compound  symmetry  case  functional  remark  ω_max(Γ) [cm-1]  expt.
Hf2TiN2  R-3m  -  r2SCAN  without LO-TO splitting  515  -
Co2AgAl  #156  uniaxial [1-100] strain of +2%  PBEsol  without LO-TO splitting  326  -
Cd2HgSeTe2  #8  +1.12% [001]/[010] shear strain  PET-OMat-S (machine-learned potential)  without LO-TO splitting  162  -
NbPd2  #71  at 4 GPa  r2SCAN  without LO-TO splitting  202  -
Si4GeSn3  Cmm2  +1.5% biaxial strain in the (001) plane  r2SCAN  without LO-TO splitting  410  -
hexagonal gallium sesquisulfide  #169  (0001)-plane biaxial strain: -1%  r2SCAN  without LO-TO splitting  408  unstrained Ga2S3 (Cc): highest zone-centre phonon = 411 cm⁻¹ (powder, infrared spectroscopy)
CdRuPdIn  #216  fixed MgRuPdIn cell  HSE06  without LO-TO splitting  203  -
CaHfSb2  #160  -  MACE-MPA-0 (machine-learned potential)  without LO-TO splitting  172  -